Simulation summary

crystal	space group	case	functional	remark	result	measured
tetragonal Al$_3$Fe$_4$Mn	P4/mmm, No. 123	-	DFT (PBEsol)	-	Voigt–Reuss–Hill shear modulus 118.5 GPa; polycrystalline Young's modulus (Hill) 298.9 GPa; elastic stiffness coefficient c$_{11}$ 319.4 GPa; elastic stiffness coefficient c$_{12}$ 164.4 GPa; elastic stiffness coefficient c$_{13}$ 155.4 GPa; elastic stiffness coefficient c$_{33}$ 290.4 GPa	-
monoclinic C$_{18}$H$_{19}$Br$_2$FeN$_6$O$_3$S$_2$	Cc, No. 9	-	r2SCAN+rVV10	doubtful: the run may have ended in a false, metastable or unconverged electronic or spin state	Voigt–Reuss–Hill shear modulus 4.79 GPa; polycrystalline Young's modulus (Hill) 12.84 GPa; largest local spin magnetic moment μ$_{spin}$ 3.831 μB	-
monoclinic ordered Ba$_{1.5}$Sr$_{1.5}$PbSi$_{0.5}$Ge$_{1.5}$	C2, No. 5	-	SevenNet-0 (machine-learned potential)	-	Voigt–Reuss–Hill shear modulus 12.25 GPa; polycrystalline Young's modulus (Hill) 32.25 GPa; Poisson's ratio (Voigt–Reuss–Hill average) 0.316; isotropic aggregate V$_P$ 2.930 km s⁻¹; transverse sound velocity v$_t$ of the polycrystalline aggregate 1.520 km s⁻¹; elastic Debye temperature θ$_D$ 155.1 K	-
trigonal ordered Zr$_{1.5}$Ti$_{0.5}$InC	P3m1, No. 156	-	SevenNet-l3i5 (machine-learned potential)	-	Voigt–Reuss–Hill shear modulus 50.14 GPa; polycrystalline Young's modulus (Hill) 130.5 GPa; elastic stiffness coefficient c$_{11}$ 186.9 GPa; elastic stiffness coefficient c$_{12}$ 82.90 GPa; elastic stiffness coefficient c$_{13}$ 67.05 GPa; elastic stiffness coefficient c$_{33}$ 177.9 GPa	-
antiperovskite Co$_3$FeN	-	-	PET-OMat-S (machine-learned potential)	-	Voigt–Reuss–Hill shear modulus 79.66 GPa; polycrystalline Young's modulus (Hill) 212.6 GPa; elastic stiffness coefficient c$_{11}$ 355.7 GPa; elastic stiffness coefficient c$_{12}$ 142.5 GPa; elastic stiffness coefficient c$_{44}$ 65.46 GPa; Poisson's ratio (Voigt–Reuss–Hill average) 0.334	-
trigonal HfO$_6$TaY	P$\bar{3}$1c, No. 163	-	DFT (PBEsol)	-	Voigt–Reuss–Hill shear modulus 75.95 GPa; polycrystalline Young's modulus (Hill) 196.8 GPa; elastic stiffness coefficient c$_{11}$ 322.4 GPa; elastic stiffness coefficient c$_{12}$ 152.7 GPa; elastic stiffness coefficient c$_{13}$ 106.6 GPa	-
MgYAu2	Amm2	-	PET-OMAD-S (machine-learned potential)	-	Voigt–Reuss–Hill shear modulus 25.47 GPa; polycrystalline Young's modulus (Hill) 68.98 GPa; ΔE (vs. P63/mmc phase) 95.96 meV atom⁻¹; Poisson's ratio (Voigt–Reuss–Hill average) 0.354; isotropic aggregate V$_P$ 3.366 km s⁻¹; transverse sound velocity v$_t$ of the polycrystalline aggregate 1.599 km s⁻¹	-
AgSbF4	P4/mmm	-	PET-MAD-S 1.6+D3(BJ) (machine-learned potential)	-	Voigt–Reuss–Hill shear modulus 32.97 GPa; polycrystalline Young's modulus (Hill) 87.89 GPa; elastic stiffness coefficient c$_{11}$ 159.8 GPa; elastic stiffness coefficient c$_{12}$ 68.44 GPa; elastic stiffness coefficient c$_{13}$ 55.92 GPa; elastic stiffness coefficient c$_{33}$ 120.4 GPa	-
BaPbGe2O6	Fm-3m	-	r2SCAN meta-GGA	-	Voigt–Reuss–Hill shear modulus 119.5 GPa; polycrystalline Young's modulus (Hill) 293.4 GPa; elastic stiffness coefficient c$_{11}$ 284.0 GPa; elastic stiffness coefficient c$_{12}$ 126.8 GPa; elastic stiffness coefficient c$_{44}$ 158.3 GPa; Poisson's ratio (Voigt–Reuss–Hill average) 0.227	-
orthorhombic Al$_2$CoCrPt$_2$Ti$_2$	Pmmm, No. 47	-	PET-OMat-S (machine-learned potential)	-	Voigt–Reuss–Hill shear modulus 75.39 GPa; polycrystalline Young's modulus (Hill) 197.3 GPa; Poisson's ratio (Voigt–Reuss–Hill average) 0.308; isotropic aggregate V$_P$ 5.338 km s⁻¹; transverse sound velocity v$_t$ of the polycrystalline aggregate 2.809 km s⁻¹; elastic Debye temperature θ$_D$ 386.8 K	-
cubic AuCo$_4$Ta	F$\bar{4}$3m, No. 216	-	MACE-MPA-0 (machine-learned potential)	-	Voigt–Reuss–Hill shear modulus 85.10 GPa; polycrystalline Young's modulus (Hill) 227.6 GPa; elastic stiffness coefficient c$_{11}$ 338.2 GPa; elastic stiffness coefficient c$_{12}$ 180.9 GPa; elastic stiffness coefficient c$_{44}$ 89.70 GPa; Poisson's ratio (Voigt–Reuss–Hill average) 0.337	-
ReOF4	C2/c	-	rVV10	-	Voigt–Reuss–Hill shear modulus 8.90 GPa; polycrystalline Young's modulus (Hill) 22.80 GPa; Poisson's ratio (Voigt–Reuss–Hill average) 0.282	-
tetragonal Ga$_2$Ir$_3$Nb	P4/mmm, No. 123	at 5 GPa	HSE06 hybrid DFT	doubtful	Voigt–Reuss–Hill shear modulus 130.4 GPa; polycrystalline Young's modulus (Hill) 340.5 GPa; elastic stiffness coefficient c$_{11}$ 474.2 GPa; elastic stiffness coefficient c$_{12}$ 192.0 GPa; Poisson's ratio (Voigt–Reuss–Hill average) 0.306; isotropic aggregate V$_P$ 5.420 km s⁻¹	-
Cs2RbCrF6	Fm-3m	-	DFT (PBEsol)	-	Voigt–Reuss–Hill shear modulus 15.38 GPa; polycrystalline Young's modulus (Hill) 40.65 GPa; elastic stiffness coefficient c$_{11}$ 80.65 GPa; elastic stiffness coefficient c$_{12}$ 16.60 GPa; elastic stiffness coefficient c$_{44}$ 8.95 GPa; largest local spin magnetic moment μ$_{spin}$ 2.697 μB	-
orthorhombic Fe$_5$Ni$_6$Pd	Immm, No. 71	-	EAM (force field)	-	Voigt–Reuss–Hill shear modulus 52.11 GPa; polycrystalline Young's modulus (Hill) 139.3 GPa; Poisson's ratio (Voigt–Reuss–Hill average) 0.337; isotropic aggregate V$_P$ 4.912 km s⁻¹; transverse sound velocity v$_t$ of the polycrystalline aggregate 2.435 km s⁻¹; elastic Debye temperature θ$_D$ 359.3 K	-
tetragonal Ru$_2$TaTi$_2$V$_2$Zr	P$\bar{4}$m2, No. 115	-	PET-OMat-S (machine-learned potential)	-	Voigt–Reuss–Hill shear modulus 56.84 GPa; polycrystalline Young's modulus (Hill) 151.2 GPa; elastic stiffness coefficient c$_{11}$ 223.4 GPa; elastic stiffness coefficient c$_{12}$ 121.0 GPa; elastic stiffness coefficient c$_{13}$ 103.9 GPa; elastic stiffness coefficient c$_{33}$ 231.5 GPa	-
tetragonal NbTlZn$_2$	P4/mmm, No. 123	-	PET-MAD-S 1.6 (machine-learned potential)	-	Voigt–Reuss–Hill shear modulus 54.64 GPa; polycrystalline Young's modulus (Hill) 140.7 GPa; elastic stiffness coefficient c$_{11}$ 159.7 GPa; elastic stiffness coefficient c$_{12}$ 96.68 GPa; elastic stiffness coefficient c$_{13}$ 84.03 GPa; elastic stiffness coefficient c$_{33}$ 149.1 GPa	-
hexagonal CoSbSr	P6$_3$/mmc, No. 194	-	SevenNet-0 (machine-learned potential)	-	Voigt–Reuss–Hill shear modulus 20.94 GPa; polycrystalline Young's modulus (Hill) 55.15 GPa; elastic stiffness coefficient c$_{11}$ 93.84 GPa; elastic stiffness coefficient c$_{12}$ 52.72 GPa; elastic stiffness coefficient c$_{13}$ 30.19 GPa; elastic stiffness coefficient c$_{33}$ 60.08 GPa	-
monoclinic C$_3$Ge$_2$InNSi	Pm, No. 6	-	PET-MAD-S 1.6+D3(BJ) (machine-learned potential)	-	Voigt–Reuss–Hill shear modulus 128.4 GPa; polycrystalline Young's modulus (Hill) 312.4 GPa; Poisson's ratio (Voigt–Reuss–Hill average) 0.216; empirically predicted hardness H$_V$ 19.39 GPa; isotropic aggregate V$_P$ 7.848 km s⁻¹; transverse sound velocity v$_t$ of the polycrystalline aggregate 4.722 km s⁻¹	-
orthorhombic NbC (niobium monocarbide)	Immm, No. 71	constrained to the NbB lattice	PET-OMat-S (machine-learned potential)	-	Voigt–Reuss–Hill shear modulus 155.0 GPa; polycrystalline Young's modulus (Hill) 388.5 GPa; Poisson's ratio (Voigt–Reuss–Hill average) 0.253; isotropic aggregate V$_P$ 7.896 km s⁻¹; transverse sound velocity v$_t$ of the polycrystalline aggregate 4.539 km s⁻¹; elastic Debye temperature θ$_D$ 663.4 K	unstrained NbC (Fm-3m): shear modulus = 198 GPa (room-temperature experiment of Brown et al. 1966), Young's modulus = 580 GPa, Debye temperature = 742 K (from elastic constants, per gram-atom of alloy); unstrained NbC (fcc, Fm-3m): Poisson's ratio = 0.21
tetragonal Ba$_2$H$_2$Se	I4/mmm, No. 139	-	PET-MAD-S 1.6 (machine-learned potential)	-	Voigt–Reuss–Hill shear modulus 20.43 GPa; polycrystalline Young's modulus (Hill) 51.27 GPa; elastic stiffness coefficient c$_{11}$ 82.10 GPa; elastic stiffness coefficient c$_{12}$ 6.62 GPa; elastic stiffness coefficient c$_{13}$ 17.10 GPa; elastic stiffness coefficient c$_{33}$ 67.55 GPa	-
Zn2HgS2Te	Imm2	-	DFT (PBEsol)	-	Voigt–Reuss–Hill shear modulus 23.43 GPa; polycrystalline Young's modulus (Hill) 62.31 GPa; Poisson's ratio (Voigt–Reuss–Hill average) 0.330; isotropic aggregate V$_P$ 3.886 km s⁻¹; transverse sound velocity v$_t$ of the polycrystalline aggregate 1.958 km s⁻¹; elastic Debye temperature θ$_D$ 227.6 K	-
tetragonal Ga$_2$HfZn	P4/mmm, No. 123	-	MACE-MPA-0 (machine-learned potential)	-	Voigt–Reuss–Hill shear modulus 66.77 GPa; polycrystalline Young's modulus (Hill) 170.8 GPa; elastic stiffness coefficient c$_{11}$ 200.1 GPa; elastic stiffness coefficient c$_{12}$ 88.07 GPa; elastic stiffness coefficient c$_{13}$ 93.81 GPa; elastic stiffness coefficient c$_{33}$ 207.0 GPa	-
W9Cu	Cmmm	-	PET-OMat-S (machine-learned potential)	-	Voigt–Reuss–Hill shear modulus 96.16 GPa; polycrystalline Young's modulus (Hill) 257.7 GPa; Poisson's ratio (Voigt–Reuss–Hill average) 0.340; isotropic aggregate V$_P$ 4.690 km s⁻¹; transverse sound velocity v$_t$ of the polycrystalline aggregate 2.309 km s⁻¹; elastic Debye temperature θ$_D$ 307.5 K	-